Bi2MoO6 (P2_1/c) / HSE06+D3 (remark: D3 may have made this false) / cell length a 17.105 Å / b 22.308 Å / cell length c 5.544 Å / angle between the a and c axes 90.43 deg
szomolnokite (FeSO4·H2O) (C2/c) / r2SCAN0 / volume 10.1 Å^3/atom [experimental value: volume = 10.12 Å³/atom (diffraction)]
Cr2(SO4)3 (R-3) / LDA / volume 11.9 Å^3/atom [experimental value: volume = 12.30 Å³/atom (diffraction)]
rock-salt ZrN (Fm-3m) / revTPSS / bulk modulus B0 262 GPa [experimental value: bulk modulus = 248 GPa]
CsCl-type HfRh / optB88-vdW / net spin moment 0.00 μB/atom
ZrSe3 (P2_1/m) / HSE06 / cell length a 5.440 Å / b 3.760 Å / cell length c 9.998 Å / angle between the a and c axes 96.93 deg [experimental value: a = 5.415, b = 3.753, c = 9.473 Å (295 K, powder X-ray diffraction, on the paper's own axes)]
Sr2CdGe2OS6 (P-42_1m) / HSEsol / theoretical band-gap energy 3.60 eV [experimental value: band gap = 2.95 eV (optical)]
K2Mo3O10 (C2/c) / revPBE+D3 / ΔEf -1.95 eV atom⁻¹